DFT results

formula & space group & case & method & remark & calculated E_gap [eV] & measured \\
\hline
PtCo5Al6 & No. 65 & - & SOGGA & - & 0.00 & - \\
In3AlP3As & No. 38 & - & HSE06 & - & 1.48 & - \\
Zr2Hf2S7Se & No. 8 & at 2 GPa & mBJ & - & 0.95 & - \\
chalcopyrite AgAlSe2 & I-42d & -0.8% uniaxial strain along [110] & LMBJ & - & 2.36 & unstrained AgAlSe2 (I-42d): band gap 2.55 eV \\
CoNi3 & No. 139 & - & PBEsol+SOC & - & 0.00 & - \\
Pb5S2SeTe2 & No. 166 & - & HSE06 & - & 0.94 & - \\
CsKMgPb & No. 11 & - & PBEsol+D3 & - & 0.00 & - \\
beta-acetonitrile (C2H3N) & No. 36 & at 2 GPa & evGW0@r²SCAN & - & 10.51 & - \\
Ta2O5 & No. 12 & - & HSE06 & - & 4.73 & Ta2O5 (Amm2): band gap 4.0 eV (powder, diffuse reflectance) \\
TiSn2PtS8 & No. 8 & - & SCAN+rVV10 & doubtful: the gap is so narrow that the bands may be crossed or inverted & 0.09 & - \\
C22H10Cl4N2 & No. 2 & at 3 GPa & optB88-vdW & - & 1.34 & - \\
BaTl2Se2O8 & No. 166 & - & HSE06 & - & 5.48 & - \\
ordered TiS0.5Se1.5 & - & 2D form & r2SCAN & - & 0.00 & - \\
Cs2LiCrH6 & P-3m1 & - & CAM-B3LYP & - & 8.07 & - \\
Mo3Cr2C2N3 & No. 107 & - & r2SCAN & doubtful & 0.00 & - \\
TaNbN & No. 8 & - & PBEsol & - & 0.00 & - \\
NbW2Mo8 & No. 12 & -2.4% biaxial strain in the (010) plane & HSE06 & - & 0.00 & - \\
chalcopyrite CdGeP2 & No. 122 & - & GLLB-SC & - & 1.59 & band gap 1.8 eV \\
LiNbO3-type ZnTiO3 & - & +2.4% uniaxial strain along [0001] & HSE06 & - & 4.61 & unstrained ZnTiO3 (R-3): band gap 3.1 eV \\
CdAlH5 & Immm & - & HSE12 & - & 1.00 & - \\
Ca2LaIn9 & No. 123 & - & mTASK & - & 0.00 & - \\
PdCo2Sn4 & No. 12 & +0.8% biaxial strain in the (100) plane & HISS & - & 0.00 & - \\
Ti2NbVSi4 & No. 47 & -4.5% biaxial strain in the (010) plane, other dimensions held & TPSS & - & 0.00 & - \\
KLaZrSnO6 & No. 82 & +2% biaxial strain in the (110) plane, other dimensions held & HSE06@PBE & - & 5.47 & - \\
Ba3Te2O9 & R-3m & - & HSE06 & - & 1.57 & - \\
C8H6N2O2Te4 & No. 2 & at 1.5 GPa & PBEsol+D3 & - & 0.00 & - \\
YNiIn & P-62m & - & r2SCAN & - & 0.00 & - \\
Fe2Co4Si3Ge & No. 25 & +2% uniaxial strain along [001], other dimensions held & r2SCAN & - & 0.00 & - \\
ordered Al0.25In0.75Se & No. 1 & P1 order with 50% unlike pairs & r²SCAN0 & - & 2.51 & - \\
RhAu3Cu4 & No. 139 & - & HSE06 & - & 0.00 & - \\
CoCu3 & No. 65 & - & HSE06 & - & 0.00 & - \\
Sc4IrCoPt2 & No. 166 & on the lattice of Sc4IrCoNi2 & vdW-DF2 & - & 0.00 & - \\